Within MACE-MPA-0 (machine-learned potential), In5BN6 in R3 is found to have a modulus of rigidity (Hill average) of 52.45 GPa, a Hill-averaged Young's modulus of 137.3 GPa, an elastic stiffness constant C11 of 192.4 GPa, an elastic stiffness constant C12 of 86.74 GPa, an elastic stiffness constant C13 of 82.12 GPa and an elastic stiffness constant C33 of 192.7 GPa.

ZnSnN2 in P3m1 was studied in revPBE+D3(BJ), where its modulus of rigidity (Hill average) equals 49.47 GPa, its Hill-averaged Young's modulus equals 131.3 GPa, its elastic stiffness constant C11 equals 205.8 GPa, its elastic stiffness constant C12 equals 104.2 GPa, its elastic stiffness constant C13 equals 75.25 GPa and its elastic stiffness constant C33 equals 217.2 GPa.

ZrTiC2 in P4/mmm was studied in PET-OMAD-S (machine-learned potential), where its modulus of rigidity (Hill average) equals 145.0 GPa, its Hill-averaged Young's modulus equals 357.6 GPa, its elastic stiffness constant C11 equals 415.7 GPa, its elastic stiffness constant C12 equals 167.3 GPa, its elastic stiffness constant C13 equals 87.57 GPa and its elastic stiffness constant C33 equals 493.5 GPa.

Within SevenNet-l3i5 (machine-learned potential), Ti in P6/mmm is found to have a modulus of rigidity (Hill average) of 17.92 GPa, a Hill-averaged Young's modulus of 50.52 GPa, an energy with respect to the hexagonal close-packed structure of 27.78 meV atom⁻¹, a ν_H of 0.409, a speed of sound (longitudinal, polycrystalline) of 5.003 km s⁻¹ and a transverse elastic wave velocity in the polycrystal of 1.959 km s⁻¹. In experiments on Ti (P6/mmm), the shear modulus is 60 GPa (polycrystal, resonant ultrasound) and the Young's modulus is 152 GPa (polycrystal, resonant ultrasound). In experiments on Ti (P63/mmc), the Poisson's ratio is 0.35 (298 K) and the transverse speed of sound is 3.1 km/s. In experiments on Ti (hcp, P63/mmc), the longitudinal speed of sound is 6260 m/s.

PbZn2N2 in P-3m1 was studied in GGA-PBE, where its modulus of rigidity (Hill average) equals 49.51 GPa, its Hill-averaged Young's modulus equals 129.0 GPa, its elastic stiffness constant C11 equals 187.6 GPa, its elastic stiffness constant C12 equals 68.42 GPa, its elastic stiffness constant C13 equals 78.85 GPa and its elastic stiffness constant C33 equals 157.2 GPa.

CdZn2Te3 in P3m1 was studied in DFT-LDA, where its modulus of rigidity (Hill average) equals 21.40 GPa, its Hill-averaged Young's modulus equals 56.31 GPa, its elastic stiffness constant C11 equals 82.72 GPa, its elastic stiffness constant C12 equals 35.43 GPa and its elastic stiffness constant C13 equals 32.29 GPa.

Within r²SCAN, Cd3ZnTe4 in P-43m is found to have a modulus of rigidity (Hill average) of 16.53 GPa, a Hill-averaged Young's modulus of 43.92 GPa, an elastic stiffness constant C11 of 56.34 GPa, an elastic stiffness constant C12 of 35.88 GPa and an elastic stiffness constant C44 of 22.80 GPa.

Within EAM (force field), Au3Co3Fe2 in Pmmm is found to have a modulus of rigidity (Hill average) of 47.80 GPa and a Hill-averaged Young's modulus of 130.7 GPa.